DFT results

We ran DFT (r2SCAN) on In₄GaP₄Sb in Cm, no. 8 and found that its a-axis lattice constant is 7.271 Å, its cell length b is 4.201 Å and its lattice parameter c is 17.44 Å. We ran MS0 on CsRb3TeSSe4 in Cm and found that its mean atomic volume is 37.1 Å^3/atom. When a freestanding sheet of FeCoPI in Pmm2, no. 25 (3 layers) is calculated with DFT-LDA (remark: doubtful), the work function is 3.24 eV. We ran SevenNet-l3i5+D3(BJ) (machine-learned potential) on a substitutional cadmium impurity at the indium site in beta-InSe in P6₃/mmc, no. 194 (1 in 16) and found that its substitutional energy is 0.49 eV. When a substitutional antimony impurity at the zinc site in wurtzite-stannite Cu₂ZnSiSe₄ (1 in 4) is calculated with DFT (r2SCAN), the substitutional energy is 2.87 eV. We ran DFT (r2SCAN) on RbAg₃Se₂ in P-3m1, no. 164 and found that its mean atomic volume is 31.4 Å^3/atom. Experiment gives RbAg3Se2 (C2/m) a volume of 24.75 Å³/atom (diffraction). We ran TM on Sc₄CuAu₃Ga₄ in Pm, no. 6 (remark: doubtful: it includes the strain energy of another functional's geometry) and found that its mixing enthalpy with respect to Pnma ScCuGa and Pnma ScAuGa is 5.257 meV per atom. We ran hybrid DFT (HSE06) on a substitutional indium impurity at the ruthenium site in Ba₂LaRuO₆ in R-3, no. 148 (1 in 4) (remark: not the ground state; doubtful: the moment doesn't fit the electron count, so bands are partly filled on this k-mesh) and found that its theoretical width of the largest electronic gap close to EF is 1.923 eV, its theoretical highest occupied to lowest unoccupied eigenvalue gap is 0.000 eV, its total spin magnetic moment of the cell is 8.25 μ_B and its highest spin moment of any atom is 2.034 μ_B.